Formula; Symmetry; System; experimental value; Functional; Remark; Result
CrAu6In; P4/mmm; FM; -; r2SCAN-L; -; net spin moment 0.5 μB per atom
K4NiO4; C2/m; FM; -; optB88-vdW; -; calculated energy gap 0.0 eV
TiMoTaO6; P-31c; uniaxial [11-20] strain of +3%; -; PBEsol+DMFT; -; "largest local d moment surviving at long times in the paramagnet 2.762 μ_B; max. d-shell μ_inst 2.939 μ_B"
VSe; P6_3/mmc; biaxially strained by -2% in the (0001) plane; -; TASK; not the ground state; calculated energy gap 0.0 eV
Mn3Ga4; Immm; -; -; PET-OMat-S (machine-learned potential); -; volume per atom 15 Å3/atom
Cd6S5Se; R3m; -; -; Stillinger-Weber (force field); without LO-TO splitting; highest Γ-point phonon frequency 379 cm⁻¹
PdCuSb4; P4/mmm; -; -; r²SCAN; -; D(E) averaged from about 0.2 eV below to about 0.2 eV above EF 0.419 states/eV per atom
CTe2; Pbcn; at 0.5 GPa; -; DFT-LDA; -; calculated energy gap 0.3 eV
LiCa2AgCl6; R3; at 1.5 GPa; -; r²SCAN; -; calculated Eg^dir 4.411 eV
Ti7Ni; Im-3m; -; -; HSE; -; D(E) averaged from about 0.2 eV below to about 0.2 eV above EF 1.524 states/eV per atom
ScGaAl2As4; C2/m; -; -; GGA-PBEsol; -; D(E) averaged from about 0.2 eV below to about 0.2 eV above EF 0.317 states/eV per atom
ZrTaCSn; P3m1; -; -; GGA-PBEsol; -; volume per atom 16 Å3/atom
In4Al2Sb3As3; P-4m2; at the lattice parameters of In4Ga2Sb3As3; -; r²SCAN; -; "single-crystal elastic constant C33 80.10 GPa; single-crystal elastic constant C44 36.30 GPa; Hill-averaged Poisson ratio 0.277; longitudinal wave speed cL in a polycrystal 4.244 km/s; isotropic aggregate VS 2.358 km/s; elastic-constant Debye temperature TD 252.3 K"
ZnMn2TiO6; R3; -1.5% biaxial strain in the (0001) plane; -; rMS-RPBEl; -; calculated energy gap 1.2 eV
ZrNi5Ag2; I4/mmm; -; -; EAM (force field); -; lowest zone-centre optic mode frequency (negative when imaginary) 89.84 cm⁻¹
ordered Sn0.25Ge0.5Si0.25O2; Cmmm; +1.6% strain along the [010] axis, no transverse cell relaxation; -; r²SCAN; -; "directionally averaged hole effective mass (harmonic mean) 1.456 m0; strain energy 3.375 meV per atom; stress along the uniaxial loading direction (positive for tension) 7.496 GPa"
Y2S2Te; P-3m1; -; -; GGA-PBEsol; -; elastic-constant Debye temperature TD 258.3 K
monoclinic Ba2BiTaO6; -; uniaxial [001] strain of -0.75%; Ba2BiTaO6 (R-3): band gap = 3.2 eV (film, 40 nm, optical absorption); DFT-LDA; -; calculated energy gap 2.4 eV
SrGaSiH; P3m1; biaxially strained by -2.4% in the (10-10) plane; -; MS2; -; "strain energy 8.792 meV per atom; half-trace of the in-plane stress tensor (compression negative) -3.060 GPa"
Hg2Be3S4Se; I-4m2; -; -; GGA-PBEsol; -; electron effective mass m* 0.18 m0
Hg3STe2; P1; -; -; MACE-MPA-0 (machine-learned potential); -; volume per atom 32 Å3/atom
Bi2CN2O2; P-3m1; -; -; DFT-LDA; -; volume per atom 15 Å3/atom
Hf2TiSe6; C2/m; -; -; rev-vdW-DF2; -; volume per atom 24 Å3/atom
GaAl4As4Sb; Imm2; -0.75% biaxial strain in the (001) plane; -; MACE-MPA-0 (machine-learned potential); -; volume per atom 24 Å3/atom